SrNb8O14 (space group Pbam)
functional: PBEsol
volume: 12.1 Å³/atom
experiment: volume 12.34 Å³/atom (diffraction)

Ga2Al4O8(O2) (space group Pnnm)
functional: r2SCAN+rVV10
elongation of the equilibrium shape: 1.09
flatness of the equilibrium shape: 1.129
share of the equilibrium shape on its main form of face: 24 %
mean surface energy of the equilibrium shape: 1.35 J/m²
formation energy of a 5 nm particle: -2.517 eV per atom
sphericity of the equilibrium shape: 0.94

Sn2MnLu (space group Pbam)
functional: r2SCAN
remark: the magnetic order is undecided
largest atomic moment: 3.76 μB
magnetisation: 0.00 T
size of the spin polarisation at Fermi level: 0.00 %
lead of parallel spins over the best other order: -2 meV per magnetic atom

ZnPtHf(0 0 1) surface (space group Cmcm)
functional: PBEsol
surface energy: 1.80 J/m2

Ag16LaCa7Te16 (space group P-3m1)
functional: HSEsol
formation energy: -0.81 eV/atom

ZnLi2F4(0 0 1) surface (space group P4122)
functional: r2SCAN
remark: may be polar
surface energy: 1.02 J/m2

Zn2HgMg2Se5 (space group C2)
functional: HSE06
calculated band gap: 2.29 eV

ScNbC2 (space group R-3m)
functional: r2SCAN
mean linear thermal expansion at 300 K in the full quasi-harmonic approximation by r2SCAN: 7.3 10⁻⁶/K
share of the positive part of the expansion at 300 K that modes with a negative Grüneisen parameter cancel, by r2SCAN: 0.00 %